Simulation summary

Q: What does GGA-PBE give for orthorhombic ZnGePAs [I212121] (uniaxially strained by +2% along [010])?
A: The volume is 22.1 Å³ per atom.

As measured, CsFeBr4 (Pnma) has a volume of 36.72 Å³/atom (299 K, diffraction).
Task: estimate the SevenNet-l3i5 (machine-learned potential) result for tetragonal CsFeBr4 [P4/mmm].
Answer: volume 34.5 Å³ per atom